Simulation summary

Q: What does optB88-vdW give for wurtzite gallium mononitride (space group No. 186)?
A: The lattice constant a is 3.214 Å and the lattice constant c is 5.242 Å.
When it is measured, a = 3.189, c = 5.186 Å (wurtzite, single crystal, 5e+19 carriers per cm³, 298 K, platelets grown at high pressure, high free-electron concentration, X-ray diffraction).

Q: What does OFR2 give for vanadium metal (space group No. 229)?
A: The lattice constant a is 2.971 Å.
When it is measured, a = 3.03 Å (bcc).

Q: What does r2SCANh give for Ba2 Bi1 In1 Se5 (space group No. 36)?
A: The lattice constant a is 4.333 Å, the lattice constant b is 19.284 Å and the lattice constant c is 13.340 Å.
In experiments on Ba2 Bi1 In1 Se5 (Cmc21), a = 4.328, b = 19.117, c = 13.181 Å (293 K, diffraction, on the paper's own axes).

Q: What does BLYP give for wurtz-stannite AgCd2GaS4?
A: The lattice constant a is 8.406 Å, the lattice constant b is 7.138 Å and the lattice constant c is 6.823 Å.
Experiment gives AgCd2GaS4 (Pmn21) a = 8.139, b = 6.939, c = 6.601 Å (on the paper's own axes).

Task: estimate the HSE06 result for sillenite-type bismuth silicon oxide.
Answer: lattice constant a 10.168 Å
Measurements on it find a = 10.104 Å (sillenite, single crystal).

Task: estimate the LDA result for cubic Laves phase LuAl2.
Answer: lattice constant a 7.590 Å
Experiment gives LuAl2 (Fd-3m) a = 7.742 Å (powder XRD).

Task: estimate the LDA result for rocksalt cerium monosulfide.
Answer: lattice constant a 5.567 Å
When CeS (Fm-3m) is measured, a = 5.77 Å (NaCl type).

Q: What does r²SCAN give for beta-NaFeO2-type lithium indium disulfide?
A: The lattice constant a is 6.933 Å, the lattice constant b is 8.092 Å and the lattice constant c is 6.530 Å.
Experiment gives LiInS2 (Pna21) a = 6.874, b = 8.033, c = 6.462 Å (orthorhombic wurtzite-type (beta-NaFeO2 type), Pna21 setting, X-ray diffraction, on the paper's own axes).